First-principles data

| formula | symmetry | case | method | calculated band gap [eV] | measured |
|---|---|---|---|---|---|
| cubic BePd | Pm-3m | constrained to the BeNi lattice | MS2 | 0.00 | - |
| trigonal AlBNP | P3m1 | -1.5% strain along the [1-100] axis, no transverse cell relaxation | DFT-PBEsol | 0.93 | - |
| α2-trititanium aluminide | - | pressurized to 4.5 GPa | AM05 | 0.00 | Ti3Al (P63/mmc) at ambient pressure: band gap = 0 eV (metallic, no gap) |
| gallium monoarsenide | - | pressurized to 2 GPa | DFT-r2SCAN | 1.15 | GaAs (sphalerite, F-43m) at ambient pressure: band gap = 1.43 eV (at Γ) |
| molybdenum | - | pressurized to 5 GPa | DFT (LDA) | 0.00 | Mo (Im-3m) at ambient pressure: band gap = 0 eV (a metal, no gap) |
| half-Heusler AuScSn | F-43m | pressurized to 1.5 GPa | GW (G₀W₀@PBE) | 0.18 | - |
| AlBNAs | R3m | - | PBE0 | 1.71 | - |
| common salt | - | - | HSE06@PBE | 6.49 | band gap = 8.5 eV (NaCl type) |
| zinc-blende ZnS | F-43m | -1% biaxial strain in the (001) plane | DFT-PBE | 2.03 | unstrained ZnS (sphalerite, F-43m): band gap = 3.6 eV |
| ZrNb2C | P63/mmc | on the lattice of TiNb2C | DFT (LDA) | 0.00 | - |
| carobbiite (potassium fluoride) | - | - | GW (G₀W₀@PBEsol) | 9.97 | band gap = 11.0 eV (rock-salt, approximate) |
| zinc-blende CdS | F-43m | at 0.5 GPa | PBE0 | 2.90 | CdS (cubic, F-43m) at ambient pressure: band gap = 2.41 eV |
| cubic Mo3Ta | Pm-3m | - | DFT-PBEsol | 0.00 | - |
| AlB2-type ZrB2 | P6/mmm | -0.5% biaxial strain in the (10-10) plane | DFT-r2SCAN | 0.00 | - |
| aluminium antimonide | - | biaxially strained by -1.5% in the (110) plane | DFT-PBEsol | 0.90 | unstrained AlSb (F-43m): band gap = 1.63 eV (300 K) |
| rhombohedral Cu3Ga2 | R-3m | - | DFT-PBEsol | 0.00 | - |